First-principles data

Calculations on Ga<sub>2</sub>Al<sub>2</sub>N<sub>3</sub>P [Cm] with r²SCAN+rVV10 yield a volume of 12.9 Å³ per atom. With r2SCAN, we obtain for Zr<sub>4</sub>SnC<sub>2</sub>Sb [P-6m2] (under 3 GPa pressure) a volume of 17.7 Å³ per atom. With r2SCAN, we obtain for HfNi2Si2 [I4/mmm] (+0.75% uniaxial strain along [100]) a volume of 13.3 Å³ per atom. With PBEsol, we obtain for Co<sub>2</sub>Pt<sub>2</sub>Ni<sub>3</sub> [R-3m] (ε_[1-100] = -1.2%, uniaxial) a volume of 12.0 Å³ per atom. With HSE06+D3, we obtain for CH5NS2 [Pc] (at 4 GPa) a volume of 10.8 Å³ per atom. Calculations on tungsten (W) [Fd-3m] with PBEsol yield a volume of 16.3 Å³ per atom. Experiment gives W (Im-3m) a volume of 15.85 Å³/atom (298 K, diffraction). Calculations on Pd<sub>10</sub>SeS<sub>7</sub> [P1] (ε_[010] = +1%, uniaxial) with PET-OMat-S (machine-learned potential) yield a volume of 17.3 Å³ per atom. Calculations on CdSnZn<sub>2</sub>Te<sub>4</sub> [C2] with SevenNet-l3i5 (machine-learned potential) yield a volume of 34.9 Å³ per atom. Calculations on Mn<sub>3</sub>FePd<sub>4</sub> [P2/m] (+0.5% biaxial strain parallel to (001)) with PET-OMat-S (machine-learned potential) yield a volume of 14.9 Å³ per atom. With PBEsol, we obtain for CaCuFeGe<sub>2</sub> [I-4m2] (remark: not the ground state) a volume of 16.7 Å³ per atom. With BEEF-vdW, we obtain for MnFe<sub>2</sub>Si<sub>3</sub> [Cmmm] a volume of 13.4 Å³ per atom. Calculations on C10H6Cl2N2S2 [P-1] (at 4 GPa) with HSE06+D3 yield a volume of 10.6 Å³ per atom. When C10H6Cl2N2S2 (P-1) at ambient pressure is measured, the volume is 12.72 Å³/atom (153 K, diffraction). Calculations on Ir<sub>3</sub>Co<sub>4</sub> [R3m] (ε_[1-100] = +2%, uniaxial) with PET-OMat-S (machine-learned potential) yield a volume of 12.9 Å³ per atom. Calculations on Mo<sub>6</sub>Co<sub>7</sub> mu phase (under 3 GPa pressure) with MACE-MPA-0 (machine-learned potential) yield a volume of 12.4 Å³ per atom. Experimentally, Mo6Co7 (R-3m) at ambient pressure has a volume of 12.90 Å³/atom (diffraction). With N12, we obtain for Ti<sub>4</sub>Ni<sub>2</sub>Si<sub>3</sub>Ge [Amm2] a volume of 13.8 Å³ per atom. Calculations on Ba<sub>2</sub>BiTaO<sub>6</sub> [R-3] (under 9 GPa pressure) with r2SCAN yield a volume of 14.9 Å³ per atom.